DFT results

Crystal  Symmetry  Case  Method  Remark  Volume [Å³/atom]  observed
Si3Ge4  #12  under 4 GPa pressure  DFT-PBEsol  -  20.7  -
MgRb2H4  #139  -  SevenNet-0 (machine-learned potential)  -  18.1  -
Cu3Sb4  #12  under 7.5 GPa pressure  PET-MAD-S 1.6 (machine-learned potential)  doubtful: it relaxed to a cell whose proportions differ from the given one's by over 8%  19.2  -
ordered Cd0.8Zn0.2Se  #82  -  MACE-MPA-0 (machine-learned potential)  -  28.8  -
IrUGe2  #71  -  DFT-PBEsol  -  18.4  -
CaB2O3F2  #157  -  DFT-PBEsol  -  9.3  -
TiCuInCl6  #149  under biaxial strain of +1.5% in the (0001) plane  DFT-HSE06  -  27.8  -
CF4 phase II  -  under 0.5 GPa pressure  HSE06+D3  -  12.5  CF4 (C2/c) at ambient pressure: volume 13.32 Å³/atom (diffraction)
Zr2TiMoN4  P2/m  +1.5% biaxial strain in the (100) plane  DFT-r2SCAN  -  11.1  -
Ir2SrP2  #139  uniaxial strain ∥ [110]: +3%  DFT-r2SCAN  -  18.9  -
Pt2Mo  #71  under biaxial strain of +2% in the (010) plane  MEAM (force field)  -  15.1  unstrained Pt2Mo (Immm): volume 14.77 Å³/atom (diffraction)
LaTaN2O  Fmmm  -  PET-OMAD-S (machine-learned potential)  -  13.0  -
Al4HgCaGe2  #166  -  PET-OMat-S (machine-learned potential)  -  21.6  -
Ir5Ni3Nb4  #6  -  SevenNet-0 (machine-learned potential)  -  14.9  -
In7Ir2Ca  #139  -  DFT-r2SCAN  -  22.8  -
NaHSe  #12  -  optB88-vdW  -  23.8  -